[SevenNet-l3i5 (machine-learned potential)] zinc-blende CdS [F-43m], at 8 GPa: V/N = 23.4 Å3/atom; vs measured: CdS (F-43m) at ambient pressure: volume 24.81 Å³/atom (diffraction)
[LDA] ordered AlP0.75As0.25 [Amm2] (remark: without LO-TO splitting): highest Γ-point phonon frequency = 431 cm⁻¹
[PBE] MnNiAl [P63/mmc], +2% uniaxial strain along [1-100]: V/N = 12.8 Å3/atom
[PET-OMAD-S (machine-learned potential)] Sb2Se2Te [R3m] (remark: doubtful: it includes the strain energy of another functional's geometry): formation enthalpy = -0.22 eV per atom
[PBE0@PBE] zinc-blende GaP [F-43m]: theoretical Eg^dir = 3.704 eV; vs measured: smallest direct gap 2.8 eV
[PBEsol] Al5InN4As2 [Cm]: unit cell dimension a = 12.77 Å, unit-cell edge length b = 3.451 Å, c = 8.208 Å, mass per unit volume = 4.312 g/cm^3, average distance from each atom to its closest neighbor = 2.026 Å, conventional-cell β = 104.0 °
[PET-OMAD-S (machine-learned potential)] Zr3Al [Pm-3n], in the Nb3Al lattice: longitudinal acoustic velocity (polycrystalline average) = 6.053 km s⁻¹, aggregate shear-wave velocity VS = 2.920 km s⁻¹, ΘD (elastic) = 379.8 K
[PBEsol] HgCdSb [F-43m], in the AgCdSb lattice: lowest Γ-point phonon frequency excluding acoustic modes (imaginary reported as negative) = 110.2 cm⁻¹
[PBEsol] NbCu [R-3m], in the MoCu lattice: theoretical bandgap energy = 0.00 eV
[optB88-vdW] ordered AlSe0.5S0.5 [R3m]: V/N = 24.0 Å3/atom
[PBEsol] FePdSi4 [R-3m], -0.75% (0001) biaxial strain: V/N = 14.0 Å3/atom
[r2SCAN] Mg3Zn5O8 [Pm], +2% uniaxial strain along [001]: V/N = 11.9 Å3/atom
[PET-OMAD-S (machine-learned potential)] Hf3Bi2S3 [P-62m]: formation enthalpy = -0.88 eV per atom
[SevenNet-l3i5+D3(BJ) (machine-learned potential)] HfZrGe2O8 [I-4]: C44 = 71.99 GPa, VRH Poisson's ratio = 0.326, longitudinal acoustic velocity (polycrystalline average) = 6.863 km s⁻¹, aggregate shear-wave velocity VS = 3.485 km s⁻¹, ΘD (elastic) = 530.3 K
[PET-OMat-S (machine-learned potential)] HgCdSe2 [P3m1]: formation enthalpy = -0.41 eV per atom
[PBEsol] Cd2NF [R-3m], under uniaxial strain of +1% in the [0001] direction: mean density of states in a window of roughly ±0.2 eV centred on EF = 0.163 states/eV per atom, mean magnitude of the group velocity on the Fermi surface = 2.325 10⁵ m/s
[PBEsol] InLiO [P4/mmm], -1.5% (001) biaxial strain: V/N = 12.9 Å3/atom
[EAM (force field)] NiAg [R-3m]: G_VRH = 37.02 GPa, Hill-averaged Young's modulus = 101.2 GPa, C11 = 189.7 GPa, C12 = 100.7 GPa, C13 = 90.68 GPa, C33 = 200.2 GPa
[GW (G0W0@PBE)] LiH [Fm-3m], -2% (111) biaxial strain: theoretical Eg^dir = 4.798 eV
[PET-OMAD-S (machine-learned potential)] Si5C3Ge2 [R3m]: V/N = 13.8 Å3/atom
[MACE-MPA-0 (machine-learned potential)] VRhCd2 [Fm-3m]: G_VRH = 32.15 GPa, Hill-averaged Young's modulus = 86.98 GPa, C11 = 105.0 GPa, C12 = 95.32 GPa, C44 = 85.45 GPa, VRH Poisson's ratio = 0.353
[MACE-MPA-0 (machine-learned potential)] Bi2RuScO6 [R3]: V/N = 13.5 Å3/atom
[PBEsol] KLiTa2O6 [R32] (remark: without LO-TO splitting): highest Γ-point phonon frequency = 932 cm⁻¹
[PBEsol] Fe3Co5 [Pmm2] (remark: doubtful): formation enthalpy = 0.07 eV per atom
[PBEsol] ordered Sn0.0625Ge0.1875Si0.75 [R3m], +1.5% equibiaxial strain in (0001), other strain components zero: theoretical bandgap energy = 0.00 eV
[PBEsol] Pb2ZrTiO6 [P4mm], at a pressure of 2.5 GPa: V/N = 13.1 Å3/atom
[AM05] Cs5RbI6 [P2/m]: theoretical bandgap energy = 3.62 eV
[PW91] BiScSTe2 [R3m]: hole conductivity effective mass (directional harmonic mean) = 0.129 m0
[PBE] Ta2InSnS4 [P-6m2]: mean density of states in a window of roughly ±0.4 eV centred on EF = 0.342 states/eV per atom
[rigid-ion Morse (force field)] Sr2ZrTiO6 [I4/m], under uniaxial strain of -1% in the [001] direction: V/N = 13.1 Å3/atom
[r2SCAN+D4] Se [Pm-3m], initial structure: R-3m: V/N = 22.0 Å3/atom; vs measured: Se (P21/c): volume 29.81 Å³/atom (299 K, diffraction)
[PBE] MoS2, atomically thin sheet, under an in-plane biaxial strain of +3.6%: IP = 5.71 eV